VAsO$_{5}$ in C2, monoclinic by DFT-r2SCAN -> cell volume per atom 19 Å^3/atom; vs observed: VAsO5 (P21/c): volume 11.92 Å³/atom (298 K, diffraction)
Li$_{2}$BeO$_{2}$ in P4$_{2}$/nmc, tetragonal by DFT-r2SCAN -> net magnetic moment μ 0.0 μ_B/atom
CaMnGe in P4/nmm, tetragonal by DFT-r2SCAN -> calculated density 4.34 g/cm3, formation energy ΔE$_{cp}$ relative to the most competing phases -93 meV/atom, cohesive energy 3.68 eV atom⁻¹
MgW$_{3}$O$_{8}$ in P2/m, monoclinic by r2SCAN+U -> shear modulus G 98 GPa, tensile modulus 253 GPa